Computed values

Within r²SCAN, Pt$_{2}$AuAl$_{2}$ (P4/mbm, tetragonal) is found to have a reflectance (λ = 450 nm) of 55 %, a reflectance (λ = 550 nm) of 58 %, a reflectance (λ = 633 nm) of 52 % and a reflectance (λ = 650 nm) of 52 %.
LiPbInBr$_{4}$ (P2$_{1}$/m, monoclinic) was studied in r2SCAN+rVV10, where its ⟨V$_{Bader}$⟩(Li) equals 3.6 Å^3, its ⟨V$_{Bader}$⟩(Pb) equals 25.1 Å^3, its ⟨V$_{Bader}$⟩(In) equals 31.1 Å^3 and its ⟨V$_{Bader}$⟩(Br) equals 37.8 Å^3.
Within r2SCAN+U, Ca$_{2}$TiTaO$_{6}$ (C2/m, monoclinic) is found to have a mean atomic volume of 12.0 A^3/atom.
Within r²SCAN, HfTiSi2 (Pmc21) is found to have an average partial charge on hafnium by Bader partitioning of 1.35 e, an average partial charge on titanium by Bader partitioning of 1.26 e and an average partial charge on silicon by Bader partitioning of -1.31 e.
Ca$_{2}$Au$_{17}$ (R-3m, rhombohedral) was studied in r²SCAN, where its mean atomic volume equals 19.6 A^3/atom.
Ba$_{3}$ZnTiWO$_{9}$ (P6$_{3}$mc, hexagonal) was studied in r²SCAN, where its ⟨V$_{Bader}$⟩(Ba) equals 22.1 Å^3, its ⟨V$_{Bader}$⟩(Zn) equals 8.7 Å^3, its ⟨V$_{Bader}$⟩(Ti) equals 6.9 Å^3, its ⟨V$_{Bader}$⟩(W) equals 8.4 Å^3 and its ⟨V$_{Bader}$⟩(O) equals 13.0 Å^3.
Within r2SCAN+rVV10, Cs3Cu3As2 (R-3m) is found to have an EFG V$_{zz}$ (Cu) of -9.55 ×10²¹ V/m², a Cu quadrupolar asymmetry parameter η$_{Q}$ of 0.11, a magnitude of C$_{Q}$(Cu) of 50.8 MHz, a max. NQR freq. (Cu) of 25.5 MHz, an EFG V$_{zz}$ (As) of 0.53 ×10²¹ V/m² and an As quadrupolar asymmetry parameter η$_{Q}$ of 0.00.
Within r²SCAN, WRu$_{3}$ (Pm-3m, cubic) is found to have a second-order elastic constant C$_{11}$ of 487 GPa, a second-order elastic constant C$_{12}$ of 258 GPa and a second-order elastic constant C$_{44}$ of 241 GPa.
soddyite (U$_{2}$SiO$_{8}$·2H$_{2}$O) was studied in r²SCAN, where its hole effective mass along [010] equals 2.2 m0, its c-axis hole mass m$_{h}$,c equals 2.4 m0 and its hole mass along the a-axis equals 3.1 m0.
Within r²SCAN, V$_{2}$WZn (P4/mmm, tetragonal) is found to have a V–W nearest-neighbor distance of 2.63 Å and a V–Zn nearest-neighbor distance of 2.66 Å.
Within r2SCAN+rVV10, La$_{3}$YBi$_{4}$ (Cmmm, orthorhombic) is found to have an EFG V$_{zz}$ (Y) of -0.20 ×10²¹ V/m² and an Y quadrupolar asymmetry parameter η$_{Q}$ of 0.68.
Within r²SCAN, FeMo$_{2}$S$_{4}$ (C2/c, monoclinic) is found to have a mean atomic volume of 16.5 A^3/atom. In experiments on FeMo2S4 (Cc), the volume is 16.37 Å³/atom (diffraction).